Within hybrid DFT (HSE06), orthorhombic cesium tellurate (Cs2TeO4) in #62 is found to have a calculated least direct gap of 4.92 eV.

tetragonal cesium barium bromide (CsBa2Br5) in #140 was studied in DD-RSH-CAM with spin-orbit coupling, where its calculated band gap equals 6.7 eV.

BaIn2Se4 in I422 was studied in hybrid DFT (HSE06), where its calculated band gap equals 2.9 eV. Measurements on BaIn2Se4 (Fddd) find a band gap of 2.62 eV (single crystal, 11 K, optical energy gap).

Within DFT (r2SCAN), hexagonal LuPt2Sn2 intermetallic in #194 is found to have a formation energy of -0.9 eV/atom.

Within r2SCAN+rVV10, orthorhombic thallium mercury chloride (TlHgCl3) in #62 is found to have a volume of 27 Å³/atom.

rhombohedral Zn2CoSbO6 in #146 was studied in r2SCAN+U, where its density equals 6.59 g/cm³.

Within hybrid DFT (HSE06), NbRhSn in F-43m is found to have a calculated least direct gap of 1.54 eV.

hexagonal LuOsBe intermetallic in #194 was studied in DFT (r2SCAN), where its volume equals 16 Å³/atom.

Within r2SCAN+U, monoclinic manganese vanadium fluoride (Mn3VF8) in #3 is found to have a volume of 13 Å³/atom.

orthorhombic cesium platinum gold selenide (CsPt2AuSe4) in #65 was studied in r2SCAN+rVV10, where its volume equals 31 Å³/atom.

Within hybrid DFT (HSE06), orthorhombic barium platinum telluride (BaPtTe2) in #63 is found to have a net magnetic moment of 0.0 μB/atom.

Within r2SCAN+rVV10, Mn2Hg15S3 in C2/m is found to have a net magnetic moment of 0.0 μB/atom.

Within DFT (r2SCAN), orthorhombic WMnFe intermetallic in #74 is found to have a density of 12.90 g/cm³, a cohesive energy of 5.13 eV/atom and a states at Fermi level of 0.803 per eV per atom.

Sc2FeCo3P2 in Amm2 was studied in DFT (PBE), where its density equals 5.90 g/cm³, its energy above competing phases equals 72 meV/atom, its cohesive energy equals 5.21 eV/atom and its states at Fermi level equals 0.56 per eV per atom.

orthorhombic lithium beryllium nitride (LiBeN) in #62 was studied in hybrid DFT (HSE06), where its formation energy equals -0.9 eV/atom.

TaC in P63/mmc was studied in DFT (r2SCAN), where its formation energy equals -0.3 eV/atom. Experimentally, TaC (cubic face-centered, Fm-3m) has a formation enthalpy of -34 kcal/mol, or -0.737 eV/atom.